hexagonal La2O2S (P-3m1)
functional: r2SCAN meta-GGA
high-frequency dielectric constant ε_∞: 4.87
frequency of the lowest Γ-point optical mode: 103 cm⁻¹
highest phonon frequency at Γ with the non-analytical term correction: 521 cm⁻¹
lab value: electronic permittivity 4.67

tetragonal PtNd2BaO5 (P4/mbm)
functional: r2SCAN meta-GGA
high-frequency dielectric constant ε_∞: 5.21
frequency of the lowest Γ-point optical mode: 78 cm⁻¹
highest phonon frequency at Γ with the non-analytical term correction: 717 cm⁻¹
mean wavenumber of the polar vibrational modes: 112 cm⁻¹

NaZn2ScS4 (P3m1)
functional: r2SCAN meta-GGA
ΔE_f: -1.49 eV per atom

orthorhombic InCsCl4 (Pnma)
functional: r²SCAN+rVV10
cell volume per atom: 33.9 Å³/atom

tetragonal Co2ScSi2 (I4/mmm)
functional: DFT-LDA
volumetric mass density: 5.64 g/cm^3
DOS at the Fermi level: 0.51 per eV per atom

orthorhombic NiYB2 (Pnma)
functional: r2SCAN meta-GGA
cell volume per atom: 11.7 Å³/atom

Li2TlInO4 (I-4m2)
functional: HSE06 hybrid DFT
calculated direct gap E_g^dir: 2.91 eV

triclinic AgP8I (P-1)
functional: r2SCAN meta-GGA
ΔE_f: -0.04 eV per atom

tetragonal NiBaS2 (P4/nmm)
functional: r²SCAN+rVV10
volumetric mass density: 4.93 g/cm^3
formation energy with respect to competing phases: 18 meV per atom
cohesion energy: 4.78 eV per atom
DOS at the Fermi level: 0.26 per eV per atom
lab value: density 4.94 g/cm³ (tetragonal, single crystal, directly measured density)

hexagonal LuBO3 (P6_322)
functional: r2SCAN meta-GGA
remark: without LO-TO splitting
highest Γ-point phonon frequency: 1256 cm⁻¹

orthorhombic Al4PbBaO8 (Imm2)
functional: HSE06 hybrid DFT
ΔE_f: -2.85 eV per atom

orthorhombic PdCuCs3S4 (Cmc2_1)
functional: r2SCAN meta-GGA
net magnetization: 0.00 μ_B/atom

monoclinic SnBaS2 (P2_1/c)
functional: r2SCAN meta-GGA
remark: without LO-TO splitting
highest Γ-point phonon frequency: 291 cm⁻¹

rhombohedral NaIO3 (R3c)
functional: r2SCAN meta-GGA
volumetric mass density: 4.21 g/cm^3
formation energy with respect to competing phases: 32 meV per atom
cohesion energy: 3.10 eV per atom
lab value: NaIO3 (orthorhombic, Pnma): density 4.4 g/cm³

tetragonal Sn2In5Ca (P4/mmm)
functional: anisotropic Eliashberg theory in PBEsol
critical temperature within the anisotropic Migdal–Eliashberg formalism: 4.9 K

tetragonal ThSe2 (P4/n)
functional: r2SCAN meta-GGA
remark: without LO-TO splitting
highest Γ-point phonon frequency: 203 cm⁻¹

La2InGaO6 (P21/c)
functional: r2SCAN meta-GGA
net magnetization: 0.00 μ_B/atom

hexagonal Cu2Sr2K (P-6m2)
functional: r2SCAN meta-GGA
ρ(300 K) for 8 nm × 8 nm wire from r2SCAN: 26.2 uOhm cm

cubic TcReNb2 (Fm-3m)
functional: r2SCAN meta-GGA
ρ(300 K) for 8 nm × 8 nm wire from r2SCAN: 21.1 uOhm cm

hexagonal Sn2Mo3Ti3B (P-62m)
functional: a learned potential, which relaxed it where DFT didn't
MLFF-relaxed volume: 16.00 Å³/atom
formation energy ΔE_f predicted by a machine-learned interatomic potential (MLIP) for its own relaxed structure: -0.361 eV per atom
ΔE_hull from MLFF-only structural relaxation: 38 meV per atom

rhombohedral Al2MgTe2S2 (R-3m)
functional: r²SCAN+rVV10
electron effective mass for density of states calculations: 1.70 mₑ
smallest principal value of the conduction-band effective mass tensor: 0.27 mₑ
largest principal value of the conduction-band effective mass tensor: 1.75 mₑ
energy separation to the next conduction band at the CBM: 0.20 eV
hole DOS mass: 1.72 mₑ
minimum eigenvalue of the hole effective-mass tensor: 0.64 mₑ

orthorhombic TaDyPb2O6 (Imm2)
functional: HSE06 hybrid DFT
remark: 4f levels left out
calculated band gap E_g: 1.26 eV

monoclinic BaBr2O6 (Cm)
functional: HSE06 hybrid DFT
calculated direct gap E_g^dir: 5.34 eV

tetragonal ThSbN (I4/mmm)
functional: r²SCAN+rVV10
cell volume per atom: 23.3 Å³/atom

monoclinic Pb2Cs3F7 (C2/c)
functional: r²SCAN, of the electrons alone, at long wavelengths
refractive index n: 1.617
birefringence: 0.020

Na2CdPb (F-43m)
functional: DFT (PBE)
volumetric mass density: 5.74 g/cm^3
formation energy with respect to competing phases: -9 meV per atom
cohesion energy: 1.62 eV per atom
DOS at the Fermi level: 0.21 per eV per atom

orthorhombic Ni2SrSi (Pmmn)
functional: r²SCAN+rVV10
net magnetization: 0.00 μ_B/atom

tetragonal Hg2BaNa5 (P4/mmm)
functional: r²SCAN+rVV10
ΔE_f: -0.20 eV per atom

Sc3PO3 (P63/mmc)
functional: r2SCAN meta-GGA
net magnetization: 0.00 μ_B/atom

monoclinic TiCdGeO5 (Cc)
functional: r2SCAN meta-GGA
volumetric mass density: 5.42 g/cm^3
cohesion energy: 5.24 eV per atom

trigonal Fe2N (P-3m1)
functional: r2SCAN meta-GGA
cell volume per atom: 10.2 Å³/atom
lab value: Fe2N (P-31m): volume 9.75 Å³/atom (diffraction)

tetragonal Ag2BaSiS4 (I-42m)
functional: r²SCAN+rVV10
ΔE_f: -1.07 eV per atom